Calculated properties

PET-OMAD-S+D3(BJ) (machine-learned potential) run on monoclinic ordered InSe0.625S0.375 in Cm, monoclinic, freestanding sheet, 1-layer finished: formation energy per atom = -0.39 eV per atom
LDA run on GeC7 in P-43m finished: theoretical band-gap energy = 2.33 eV
PBE+D3 run on rhombohedral ordered AlSe0.5S0.5 in R3m, rhombohedral, freestanding sheet, layer count 2 finished: theoretical direct band gap = 2.508 eV
r2SCAN run on (1 1 0) pyrite PdSe2 surface, 9.0-Å-thick slab finished: electron work function = 4.97 eV [experimental value: PdSe2 (puckered pentagonal layered, Pbca): work function 4.88 eV (film, 20 layers, Kelvin probe force microscopy)]